First-principles data

Crystal; Symmetry; Theory; Birefringence; Refractive index; expt.
monoclinic Ga2CaO4; -; r2SCANh, of the electrons alone, at long wavelengths; 0.051; 1.767; Ga2CaO4 (phase not stated): refractive index = 1.778 (at 589 nm, greatest principal value)
ilmenite-type ZnGeO3; -; r2SCANh, of the electrons alone, at long wavelengths; 0.041; 1.952; -
ilmenite-type SnZnO3; R-3; r2SCAN, of the electrons alone, at long wavelengths; 0.071; 2.063; -
Ni3Mo2O11Te; C2/m; HSE06, on the structure from r2SCAN+U, of the electrons alone, at long wavelengths; 0.114; 2.087; -
ZnTe; -; r2SCAN, of the electrons alone, at long wavelengths; 0.000; 2.797; refractive index = 3.01 (cubic, point group -43m, single crystal, at 616 nm)
Sn4Cu3CaO12; Im-3; HSE06, on the structure from r2SCAN+U, of the electrons alone, at long wavelengths; 0.000; 2.059; -
Ba4CaCu2V4F28; C2; HSE06, on the structure from r2SCAN+U, of the electrons alone, at long wavelengths; 0.017; 1.544; -
triclinic CaGe2O5; -; r2SCAN, of the electrons alone, at long wavelengths; 0.060; 1.883; -
CaFeSi2O6; C2/c; HSE06, on the structure from r2SCAN+U, of the electrons alone, at long wavelengths; 0.029; 1.733; size of the birefringence = 0.027 (hedenbergite, at 589 nm), refractive index = 1.733 (powder, white light)
ZnAlSbTe; R3m; HSE06, of the electrons alone, at long wavelengths; 0.022; 2.947; -
MgCdSn2P4; I-4; HSEsol, of the electrons alone, at long wavelengths; 0.049; 2.957; -
Bi12HfO20; I23; r2SCANh, of the electrons alone, at long wavelengths; 0.000; 2.318; -
Ca2SnO4; Pbam; r2SCAN, of the electrons alone, at long wavelengths; 0.057; 1.913; -
ScSbTe3; Pnma; r2SCAN, of the electrons alone, at long wavelengths; 0.352; 3.580; -
Nb2Sr6O11; P1; r2SCANh, of the electrons alone, at long wavelengths; 0.020; 1.900; -
spinel ZnGa2O4; Fd-3m; r2SCAN0, of the electrons alone, at long wavelengths; 0.000; 1.863; refractive index = 1.948 (spinel, single crystal, at 600 nm, ellipsometry)